A (100) slab of BaSrCdPBi (space group Cmc21) (9.2 Å thick layer) was studied in DFT (PBEsol), where its theoretical lowest direct bandgap equals 0.374 eV. Within HSEsol, a (100) slab of Al2GaN3 (space group C2/m) (12.3 Å thick layer) is found to have a theoretical lowest direct bandgap of 3.205 eV. In experiments on Al2GaN3 (alloy, P63mc), the band gap is 4.87 eV (film, optical transmittance and reflectance). HfAg2BaSe4 (space group I222) was studied in sX-LDA, where its theoretical lowest direct bandgap equals 1.819 eV. KAsF6 (potassium hexafluoroarsenate) (space group C2/m) was studied in HSE12, where its theoretical lowest direct bandgap equals 9.071 eV. A (001) film of ZrS2 (about 13 Å thick) was studied in HSE06 hybrid DFT, where its theoretical lowest direct bandgap equals 1.234 eV. Within HLE17, the (11-20) surface of ScBN2 (space group P3m1) (6.1 Å film) is found to have a theoretical lowest direct bandgap of 1.692 eV. Within HSEsol, SrBaSeTe (space group R3m) is found to have a theoretical lowest direct bandgap of 2.907 eV. Within HSE06+D3, a 2D sheet of InSiTe3 (space group P-31m) (layer count 3) is found to have a theoretical lowest direct bandgap of 1.241 eV and a hole conductivity effective mass (directional harmonic mean) of 0.301 m_0. Within N12-SX, a (100) slab of RbO4Br (space group Pnma) (14.1 Å thick layer) is found to have a theoretical lowest direct bandgap of 5.703 eV. Within r²SCAN+D3(BJ)-ATM, a (11-20) slab of In5N3P2 (space group R3m) (5.6 Å thick layer) is found to have a theoretical lowest direct bandgap of 0.753 eV. Within BEEF-vdW, a sheet of TaMoReSe6 (space group Cm) (2 layers) is found to have a theoretical lowest direct bandgap of 0.929 eV. Within DFT (PBEsol), a (001) slab of beta-osmium tetraphosphide (space group P-1) (11.7 Å thick layer) is found to have a theoretical lowest direct bandgap of 0.315 eV. When bulk OsP4 (h, triclinic, P-1) is measured, the band gap is 0.6 eV (powder, 450 to 500 K, thermal gap, twice the resistivity activation energy, resistivity vs temperature). Within GW (G0W0 from r²SCAN), a (010) slab of ordered Ge0.5Si0.5O2 (space group Cmmm) (15.3 Å thick layer) is found to have a theoretical lowest direct bandgap of 5.712 eV. Within HISS+SOC, a 2D sheet of ordered GaSe0.75S0.25 (space group C2/m) (layer count 3) is found to have a theoretical lowest direct bandgap of 2.571 eV. Within r²SCAN+D3(BJ)-ATM+SOC, a (110) slab of AgYS2 (space group C2/m) (11.5 Å thick layer) is found to have a theoretical lowest direct bandgap of 2.628 eV. Within PBEsol+D3, the (100) surface of Cd2HgS3 (space group Cmc21) (12.4 Å film) is found to have a theoretical lowest direct bandgap of 1.348 eV. Within HSE03, a (100) slab of BiAgSF2 (space group Cmcm) (7.6 Å thick layer) (remark: doubtful: the cells may differ in a second way, such as a distortion that only some of them made, so their differences needn't come from the stated change) is found to have a theoretical lowest direct bandgap of 3.743 eV. A 2D sheet of ThOHCl (space group R-3m) (layer count 2) was studied in HISS, where its theoretical lowest direct bandgap equals 6.273 eV. Within HISS, a (110) slab of BiIrTh (space group F-43m) (7.2 Å thick layer) (remark: doubtful: the k-points may have missed a band edge, or a crossing of bands) is found to have a theoretical lowest direct bandgap of 0.184 eV. Within r2SCAN meta-GGA, Zn2CdSTe2 (space group I-4m2) is found to have a theoretical lowest direct bandgap of 1.291 eV. A 2D sheet of Ac2SiBr2 (space group P-3m1) (layer count 1) was studied in HISS, where its theoretical lowest direct bandgap equals 1.074 eV. A (11-20) slab of HgCd2SSe2 (space group P3m1) (6.4 Å thick layer) was studied in TASK, where its theoretical lowest direct bandgap equals 2.191 eV. AuSr2N (space group R3m) was studied in DFT-LDA, where its theoretical lowest direct bandgap equals 0.688 eV. ScSbSe3 (space group P21/m) was studied in rVV10, where its theoretical lowest direct bandgap equals 0.908 eV. NbTeSeI2 (space group C2/m) was studied in HSE06+D3, where its theoretical lowest direct bandgap equals 1.731 eV. Sn2Ge2S3Se5 (space group Pm) was studied in HSEsol, where its theoretical lowest direct bandgap equals 1.154 eV. Within rev-vdW-DF2, BiSbTe3 (space group R3m) (remark: doubtful: the gap is so narrow that the bands may be crossed or inverted) is found to have a theoretical lowest direct bandgap of 0.115 eV. Within HSE06 hybrid DFT, a (100) slab of CaKRbH4 (space group I4mm) (11.0 Å thick layer) is found to have a theoretical lowest direct bandgap of 4.013 eV. The (100) surface of YSc4N5 (space group C2/m) (18.6 Å film) was studied in r2SCAN meta-GGA, where its theoretical lowest direct bandgap equals 0.601 eV. Within HSE06@PBE, ZnTe (zinc telluride) (space group P63mc) is found to have a theoretical lowest direct bandgap of 2.108 eV. Experimentally, ZnTe (F-43m) has a band gap of 2.28 eV (298 K). Within r²SCAN+D3(BJ), a (001) slab of cryolite-type sodium hexafluoroscandate (4.1 Å thick layer) is found to have a theoretical lowest direct bandgap of 6.775 eV. Sr3AsBi (space group Pmmn) was studied in DFT-LDA, where its theoretical lowest direct bandgap equals 0.600 eV.